## ZnxMg1−xTiO3 (x = 0.875) (R-3, no. 148), random solid solution
r2SCAN results
cell volume per atom: 10.3 Å³ per atom

## CrNbF6 (I4/mmm, no. 139)
r2SCAN+U results
cell volume per atom: 17.2 Å³ per atom
observed: volume = 16.22 Å³/atom (293 K, diffraction)

## Bi2O2Se (C2/c, no. 15)
r2SCAN+rVV10 results
cell volume per atom: 19.7 Å³ per atom
observed: Bi2O2Se (I4/mmm): volume = 18.49 Å³/atom (diffraction)

## Zr8C2N (C2/m, no. 12)
r2SCAN results
cell volume per atom: 18.2 Å³ per atom

## CaxLa1−xVO3 (x = 0.875) (Pnma, no. 62), random solid solution
r2SCAN+U results
cell volume per atom: 10.9 Å³ per atom

## (FexPd1−x)2MnAl (x = 0.25) (I4/mmm, no. 139), random solid solution
r2SCAN results
cell volume per atom: 14.1 Å³ per atom

## SrZrxSn1−xO3 (x = 0.375) (I4/mcm, no. 140), random solid solution
r2SCAN results
remark: The cell didn't keep the structure that is given, since the atoms of one kind of site moved 0.33 Å together, so its values are those of a distorted form
cell volume per atom: 13.5 Å³ per atom

## Ba4ZrTi3O12 (R-3m)
r2SCAN results
cell volume per atom: 14.1 Å³ per atom

## Ba4PdN (C2/m, no. 12)
r2SCAN+rVV10 results
cell volume per atom: 39.9 Å³ per atom

## Zr2ON2 (P1, no. 1)
r2SCAN results
cell volume per atom: 13.1 Å³ per atom

## GeMoO4 (I41md)
r2SCAN results
cell volume per atom: 10.4 Å³ per atom

## W1−xMox (x = 0.5) (Im-3m, no. 229), random solid solution
r2SCAN results
cell volume per atom: 15.8 Å³ per atom